Relaxed structures from a DFT study of GaN (P63mc) with Sn on 2.78% of the N sites (1.2×10²¹ cm⁻³); periodic array of neutral dopants, at the undoped r2SCAN lattice

They can include metastable forms, forms that only their symmetry keeps from distorting, and reference structures, such as a clean host or a free molecule. Many lattices were held, and may come from another functional.

A doped cell (36 Ga, 35 N and 1 Sn atoms, net moment 0.8 μB), relaxed in r2SCAN on the undoped crystal's lattice:
72
Lattice="4.7758 -8.2719 0 -4.7758 -8.2719 0 0 0 -10.3689" pbc="T T T"
Ga 0 -3.676 -10.344
Sn 0.002 -14.707 -8.543
N -1.622 -11.894 -8.423
N 1.623 -11.893 -8.423
N -3.151 -9.245 -8.423
N 0 -9.191 -8.411
N 3.152 -9.245 -8.423
N -1.528 -6.435 -8.423
N 1.529 -6.435 -8.423
N 0 -3.676 -8.402
Ga -1.585 -10.107 -7.776
Ga 1.586 -10.107 -7.776
Ga 0.001 -7.36 -7.776
Ga -1.595 -4.597 -7.784
Ga 1.596 -4.598 -7.784
Ga 0 -1.834 -7.784
Ga 0 -12.551 -7.597
Ga -2.908 -7.511 -7.596
Ga 2.909 -7.511 -7.596
N -1.585 -10.106 -5.827
N 1.586 -10.106 -5.827
N 0 -7.36 -5.826
N -1.588 -4.593 -5.831
N 1.589 -4.593 -5.831
N 0 -1.842 -5.831
N 0.001 -12.791 -5.688
N -3.116 -7.391 -5.687
N 3.118 -7.391 -5.687
Ga 0.001 -14.706 -5.248
Ga 0 -9.191 -5.166
Ga 0 -3.676 -5.181
Ga -1.636 -11.921 -5.149
Ga 1.637 -11.922 -5.149
Ga -3.183 -9.243 -5.148
Ga 3.184 -9.243 -5.149
Ga -1.546 -6.408 -5.148
Ga 1.547 -6.407 -5.148
N 0.001 -14.706 -3.266
N -1.634 -11.928 -3.23
N 1.635 -11.928 -3.23
N -3.186 -9.239 -3.229
N 0.001 -9.191 -3.219
N 3.187 -9.239 -3.23
N -1.552 -6.407 -3.229
N 1.553 -6.407 -3.23
N 0 -3.676 -3.224
Ga 0.001 -12.816 -2.72
Ga -3.138 -7.379 -2.719
Ga 3.139 -7.379 -2.72
Ga -1.589 -10.109 -2.563
Ga 1.59 -10.109 -2.563
Ga 0.001 -7.355 -2.563
Ga -1.581 -4.589 -2.562
Ga 1.582 -4.589 -2.562
Ga 0.001 -1.85 -2.562
N 0 -12.778 -0.806
N -3.106 -7.397 -0.806
N 3.107 -7.397 -0.806
N -1.59 -10.109 -0.626
N 1.591 -10.109 -0.626
N 0 -7.355 -0.626
N -1.593 -4.597 -0.615
N 1.594 -4.597 -0.614
N 0 -1.836 -0.615
Ga 0 -14.705 -0.511
Ga -1.57 -11.956 -0.015
Ga 1.571 -11.956 -0.015
Ga -3.179 -9.168 -0.015
Ga 0 -9.191 0
Ga 3.18 -9.168 -0.015
Ga -1.609 -6.449 -0.015
Ga 1.609 -6.449 -0.015
